titanium orthosilicate (F-43m, No. 216) by GGA-PBEsol -> calculated electronic band gap 4.09 eV
vacancy-ordered double perovskite Rb2SnCl6 (Fm-3m) by GW (G0W0 from PBE) -> calculated electronic band gap 5.08 eV [experiment: optical gap = 4.42 eV (powder, diffuse reflectance)]